1. Sc3Ni3Zn (Cmcm): isotropic Eliashberg theory in r2SCAN isotropic Eliashberg Tc (r2SCAN, SOC-corrected where applicable) 0.0 K
2. orthorhombic Ag4Sr2Ba (#71), (105) surface: r2SCAN surface energy 0.55 J/m²
3. tetragonal MoSc2O6 (#136): PBE0 mean atomic volume 11.6 Å^3/atom
4. orthorhombic PbRb4P2Se8 (#72), (121) surface: r2SCAN+rVV10 VBM depth below vacuum 4.39 eV
5. brownmillerite In2Ba2O5: r2SCANh, of the electrons alone, at long wavelengths Δn 0.074, refraction index 1.978
6. chalcopyrite BeSiAs2, temperature: 300, mass of: Si, mass: 72.6: Boltzmann equation in r2SCAN, with Si's mass set to 72.6 share of κ_lat due to interband phonon tunnelling at 300 K (r2SCAN, Boltzmann equation, mass substitution on one element) 0.29 %, four-phonon contribution to the total scattering rate of heat-carrying phonons at 300 K with one element's mass modified (BTE, r2SCAN) 5.8 %, Λ50 at 300 K (phonon BTE, r2SCAN, mass of one element changed) 495.4 nm, κL along a at 300 K (BTE, r2SCAN, one element's mass modified) 59.03 W m-1 K-1, κL along b at 300 K (r2SCAN, phonon BTE, modified mass for one element) 59.03 W m-1 K-1, r²SCAN Boltzmann transport lattice thermal conductivity κ_lat along c at 300 K with an artificial mass for one element 57.56 W m-1 K-1
7. monoclinic Ag3Pd6Ge (#11), (113) surface: r2SCAN surface energy 1.25 J/m²
8. tetragonal AlFe3Si2 (#123): r2SCAN+DMFT at 600 K with a fixed double counting sensitivity of the electrical resistivity to a factor-of-ten decrease in the assumed scattering rate 86 %
9. Nb2Co21B6 (Fm-3m), (110) surface: r2SCAN surface energy 2.85 J/m²
10. hexagonal Sn6Mn6Hf (#191): r2SCAN+DMFT at 600 K with a fixed double counting, paramagnetic, with an assumed rate for phonons DMFT resistivity at 600 K 213 μΩ cm
11. LiLa2NbO6 (P21/c), (011) surface: r2SCAN surface energy 0.86 J/m²
12. TiP-type HfAs (#194): rev-vdW-DF2 net magnetic moment μ 0.00 μB/atom
13. rhombohedral Cd5Te4S (#160): r2SCAN+rVV10 max. principal κL (300 K, BTE, r2SCAN) 3.17 W m-1 K-1, ΔκL/κL from natural to isotopically pure composition (r2SCAN+vdW, 300 K) 0.9 %
14. orthorhombic NiSc3C4 (#71): r2SCAN, from the optical spectrum intraband plasma energy ħω_p 2.65 eV
15. Bi2In4S9 (P-3c1): HSE06 mean atomic volume 23.9 Å^3/atom; vs experimental value: Bi2In4S9 (P21/m): volume = 23.40 Å³/atom (diffraction)
16. Nb3Mo2Ru (P-3m1): r2SCAN formation energy from the elements -0.24 eV atom⁻¹
17. tetragonal NbTaCu6S8 (#115): HSE06 mean atomic volume 21.6 Å^3/atom
18. monoclinic Sc3AsTe3 (#11), (100) surface: r2SCAN+rVV10 surface energy 0.47 J/m²
19. Sb4O5I2 (P21/c): r2SCAN r2SCAN high-frequency relative permittivity 5.80
20. rhombohedral PaOI2 (#160): Boltzmann equation in r2SCAN+rVV10 r2SCAN BTE coherent share of κ_lat at 300 K 0.43 %, ⟨Γ/ω⟩ (phonon BTE, r2SCAN, 300 K) 0.79 %
21. orthorhombic Cu2AsS3 (#36): r2SCAN B0 61 GPa
22. orthorhombic Sn4CaTe5 (#71): r2SCAN+rVV10 net magnetic moment μ 0.00 μB/atom
23. monoclinic MgNaBO3 (#15), (11-2) surface: r2SCAN surface energy 1.09 J/m²
24. monoclinic SnZn3K2P4 (#8): r2SCAN+rVV10 formation energy from the elements -0.45 eV atom⁻¹
25. Mg2CdO3 (Immm): r2SCAN0 computed band gap 4.57 eV
26. orthorhombic Sr6Sb3O (#36), (110) surface: r2SCAN+rVV10 surface energy 0.53 J/m²
27. orthorhombic Ga2ZnGeN4 (#31): the Bethe-Salpeter equation for an X-ray absorption spectrum (on r2SCAN's bands) (remark: at one of N's 3 sites) N K-edge XANES first-peak cross section (BSE) 2.89 Mb
28. monoclinic Cu2Te (#12): r2SCAN+rVV10 density 7.53 g cm⁻³, energy above the lowest-energy combination of other phases 12 meV atom⁻¹, cohesive energy per atom 3.64 eV atom⁻¹, DOS at EF 0.23 per eV per atom; vs experimental value: Cu2Te (hexagonal, P6/mmm): density = 7.34 g/cm³; Cu2Te (phase not stated): cohesive energy = 3.18 eV per atom (heats of formation)
29. orthorhombic CuFe2Ge2 (#62), (001) surface: r2SCAN electron work function 4.79 eV
30. Pb3O4 (Pbam): HSE06 mean atomic volume 17.5 Å^3/atom; vs experimental value: Pb3O4 (P42/mbc): volume = 18.20 Å³/atom (293 K, diffraction)
31. Ni3C (R-3c), (11-23) surface, no spin: PBEsol electron work function 5.17 eV
32. orthorhombic ZnLaCsTe3 (#63): G₀W₀@r2SCAN (with r2SCAN's spin-orbit coupling added) computed Eg^dir (G0W0+SOC) 2.55 eV, computed G0W0+SOC direct–fundamental gap difference 0.00 eV